DFT results

Compound; Space group; System; Functional; V/N [A^3/atom]; experiment
monoclinic Ag3HfBr7; Cm; -; SevenNet-l3i5 (machine-learned potential); 36.7; -
β-Li3N; -; -; CHGNet 0.3.0+D3(BJ) (machine-learned potential); 8.1; Li3N (P6/mmm): volume 11.36 Å³/atom (diffraction)
Ni6InO8; Fm-3m; -; DFT (PBEsol); 11.7; -
tetragonal CsLaSn2O6; P4/mmm; -1% uniaxial strain along [001]; DFT (r2SCAN); 13.9; -
orthorhombic Mg4La2PtCd; Amm2; -; DFT (LDA); 23.4; -
Zr4PdNi; I422; -; EAM (force field); 19.7; -
trigonal ScCuP2Se6; P-31c; -; r2SCAN+D3(BJ); 23.0; -
Ba4SbTe2Cl; I4/mmm; -; SG4; 40.4; -
hexagonal ZrPdGa; P63/mmc; -; DFT (PBEsol); 16.6; -
TiNb3C4; Pmm2; -; vdW-DF3-opt1; 11.7; -
orthorhombic Fe3Ir2PdNi6; Pmm2; -1.2% biaxial strain in the (001) plane; DFT (PBEsol); 11.6; -
rhombohedral In5Al3As4Sb4; R3m; -; DFT (PBEsol); 29.2; -
monoclinic TaW2ReS8; Cm; -1% uniaxial strain along [001]; rev-vdW-DF2; 17.8; -
Y3CoO; P4/mbm; -; PET-OMat-S (machine-learned potential); 20.8; -
monoclinic GaBr2; Cm; -; rev-vdW-DF2; 32.8; -
cubic MgZnC; F-43m; -; PET-OMat-S (machine-learned potential); 12.3; -